Simulation summary

Formula  Space group  Case  experiment  Theory  Remark  Result
ScZn5  P6/mmm  -  -  AM05  -  density of states within about 0.2 eV of the Fermi level 0.362 states/eV per atom
Ga2S2Te  I4_1md  biaxially strained by -1% in the (110) plane  -  HSE  -  calculated smallest direct gap 3.117 eV
Ni4Ti3  I4/mmm  -  -  GAM  -  energy of formation -0.3 eV per atom
BrPPbSr  R3m  -  -  rev-vdW-DF2  -  mean electron mass 0.26 electron masses
Cr2NbO8V  P2/m  using the Ti2NbVO8 cell parameters  -  AM05  -  density of states within about 0.4 eV of the Fermi level 0.334 states/eV per atom; spin polarisation near the Fermi level 94.76 %; largest spin moment on one atom 2.387 μB
AlCu3Ir4  I4/mmm  -  -  LDA  -  density of states within about 0.2 eV of the Fermi level 1.363 states/eV per atom
C6Cl2N2S4  P21/c  at 6 GPa  -  PBEsol+D3(BJ)  -  calculated band gap 0.3 eV
Cu4Pb4SSe4Te  P-1  -  -  PBEsol0  -  calculated smallest direct gap 1.391 eV
Se2SnTe2Zr  Cm  -  -  MS1  -  density of states within about 0.2 eV of the Fermi level 0.246 states/eV per atom
Hf2MoSe4Te2  P-6m2  using the W2MoSe4Te2 cell parameters  -  TASK  -  calculated band gap 0.0 eV
FeInIr2  Fm-3m  using the MgFeIr2 cell parameters  -  SOGGA  -  net moment 1.1 μB per atom
cubic potassium niobate  -  at a pressure of 4 GPa  -  MVS  doubtful  hole mass (harmonic mean over directions) 1.422 m_e
PtFe  R-3m  -  PtFe (P4/mmm): volume 13.70 Å³/atom (diffraction)  EAM (force field)  -  volume 13 Å³ per atom
C4Ti5  I4/m  -  -  TM  doubtful: it includes the strain energy of another functional's geometry  energy of formation -0.9 eV per atom
ScAl4N5  Immm  -  Al0.8Sc0.2N (wurtzite, P63mc): refractive index 2.124 (film, at 1550 nm, in the basal plane, prism coupling)  MGGAC  -  reflectance at 589 nm 16.06 %; refractive index at 589 nm 2.337; extinction coefficient at 589 nm 0.000; refractive index at 193 nm 2.606; extinction coefficient at 193 nm 0.675
ScGaO3  Pmn21  -  -  r2SCANh  -  calculated smallest direct gap 4.485 eV
In4GeP2Te  I-42m  -  -  PET-OMAD-S+D3(BJ) (machine-learned potential)  -  energy of formation -0.1 eV per atom
Pb2SSe3Zn2  R3m  -  -  LDA+U  -  hole mass (harmonic mean over directions) 0.603 m_e
CoSn5U  P4/mmm  -  -  r²SCAN  doubtful  energy of formation 0.0 eV per atom
CoMn  Pnma  -  -  r²SCAN  -  volume 10 Å³ per atom
S4Se4TaW3  Imm2  -  -  HSE06+D3(BJ)  -  volume 18 Å³ per atom
CsCuF6Ge  P312  -  -  r²SCAN  -  volume 18 Å³ per atom
F4LaLi  P4/mmm  -  -  RPA@r2SCAN  doubtful: it includes the strain energy of another functional's geometry  energy of formation -3.8 eV per atom
S4Se2W2Zr  P-3m1  -  -  r2SCAN+rVV10  -  energy of formation -0.9 eV per atom